First-principles data

* CaSi$_2$Zn$_2$ (space group C2/m): r2SCAN+rVV10 formation enthalpy -0.34 eV atom⁻¹
* AsMg$_2$N$_3$ (space group Cmc2$_1$): HSE calculated energy band gap 4.10 eV
* In$_2$O$_5$P (space group P$\bar{1}$): r²SCAN formation enthalpy -2.10 eV atom⁻¹
* As$_3$Bi (space group R$\bar{3}$m): r²SCAN crystal density 6.63 g/cm^3, energy above the lowest-energy combination of other phases 23 meV atom⁻¹, cohesive energy 2.72 eV atom⁻¹, density of states at the Fermi level 0.14 per eV per atom
* B$_2$CoFe$_2$ (space group Cmmm), (041) surface plane: r²SCAN surface energy per unit area 2.33 J/m²
* MnP-type palladium monosilicide, (011) surface plane: r²SCAN *CO adsorption energy ΔE from r2SCAN -0.667 eV
* chalcopyrite ZnGeSb2 (space group I-42d), (112) surface: r²SCAN (remark: may be polar) surface energy per unit area 0.60 J/m²
* monoclinic diarsenic triselenide (space group P2$_1$/c), Zn dopant on an As site (Zn$_{As}$): r2SCAN+rVV10, against HSE06's band edges E$_C$ − E$_D$ 1.57 eV, acceptor level position above E$_v$ 0.43 eV, defect emission peak energy 1.40 eV, classical capture barrier height in the configuration coordinate diagram 2.54 eV
* GaS$_2$Sc$_4$ (space group Cmcm): r2SCAN+rVV10 incompressibility 93 GPa
* Hf$_{11}$N$_{12}$ (space group P$\bar{1}$), (2$\bar{3}$0) surface plane: r²SCAN vacuum work function 2.07 eV
* ErPt2Si2 (space group I4/mmm): r²SCAN formation enthalpy -1.08 eV atom⁻¹
* Cu$_2$S$_2$SiTe (space group Imm2): r²SCAN net magnetic moment μ 0.00 μ_B/atom
* ZrPdSn (space group F-43m): r2SCAN with spin-orbit coupling proportion of conduction band edge spin polarization along one axis, r2SCAN meta-GGA 50 %, overall single-axis fraction of the CBM spin texture (r2SCAN) 33 %, valley splitting Δ$_v$ of the valence band edge at the r²SCAN level 0.000 meV
* La2Ni4CuGe3 (space group P4mm): r²SCAN formation enthalpy -0.54 eV atom⁻¹
* AlZn2LiSe4 (space group I-42m, No. 121): r²SCAN formation enthalpy -1.05 eV atom⁻¹
* AgCuHgS$_4$Si (space group I$\bar{4}$), neutral vacancy on the Hg sublattice (V$_{Hg}$), Hg-rich growth conditions: r²SCAN defect formation energy 1.07 eV
* K2InBi2 (space group C2/m): r2SCAN+rVV10 average volume per atom 36.3 Å^3/atom
* beta-dialuminium titanium pentaoxide: the learned potential PET-OMATPES (at r2SCAN's structures) energy of formation ΔE$_f$ from a machine-learned interatomic potential -3.353 eV atom⁻¹, signed distance above the hull of other stoichiometries by a machine-learned interatomic potential 28 meV atom⁻¹, pressure predicted by a machine-learning interatomic potential for the DFT-relaxed cell -0.1 GPa; vs observed: formation enthalpy -3.3776 eV/atom (rhomb, 298 K)
* half-Heusler NiSbZn, O at an interstitial site (O$_{i}$): r²SCAN binding energy of an extra oxygen atom to the host lattice 0.32 eV, ΔV on adding one O atom 15.2 Å3, net cell magnetic moment change ΔM for one added O atom 0.00 μB
* F$_2$Sr$_2$Te (space group I4/mmm): an estimate of Ce³⁺'s light (PBEsol ΔSCF and a learned potential's force constants, scaled to measurement) estimated photon energy of 5d → 4f emission from trivalent cerium 2.86 eV
* Ca$_8$La (space group I4/mmm): r²SCAN crystal density 1.98 g/cm^3, energy above the lowest-energy combination of other phases 28 meV atom⁻¹, cohesive energy 2.26 eV atom⁻¹, density of states at the Fermi level 0.88 per eV per atom
* O$_5$Ra$_2$Sc$_2$ (space group Pbam): HSE calculated E$_g$^dir 4.20 eV, calculated fundamental gap including spin–orbit effects 3.99 eV
* Bi$_7$O$_{44}$SbTi$_{16}$ (space group P1): r2SCANh calculated energy band gap 3.35 eV
* Zn2Ti3O8 (space group P63mc): r2SCANh net magnetic moment μ 0.00 μ_B/atom
* Li$_2$Se$_3$Sn$_2$ (space group P2$_1$/c), (100) surface plane: r2SCAN+rVV10 ionisation energy 4.70 eV
* Be15GeSi16As32 (space group I-4): r2SCANh average volume per atom 19.0 Å^3/atom
* nickel(II) tellurite (space group Pnma), (001) surface plane: the study of adsorption in HSE06 (starting from r2SCAN's structures) H adsorption energy (HSE06) 0.69 eV
* Ba$_3$Fe$_2$O$_6$ (space group I4/mmm), (001) surface plane: r2SCAN+rVV10 ionisation energy 3.28 eV
* GeSb$_2$Sr$_5$ (space group Pnma): r2SCAN+rVV10 incompressibility 30 GPa
* KGe2N3 (space group Cmc21), (110) surface: r²SCAN ionisation energy 3.86 eV
* As$_2$Li$_8$Se (space group R$\bar{3}$m): r2SCAN+rVV10 average volume per atom 16.4 Å^3/atom
* CdMg$_2$S$_2$Se (space group Cmc2$_1$), K dopant on a Cd site (K$_{Cd}$): r2SCAN+rVV10, against HSE06's band edges acceptor level position above E$_v$ 1.35 eV, depth of the deepest CTL from the closest band edge 1.35 eV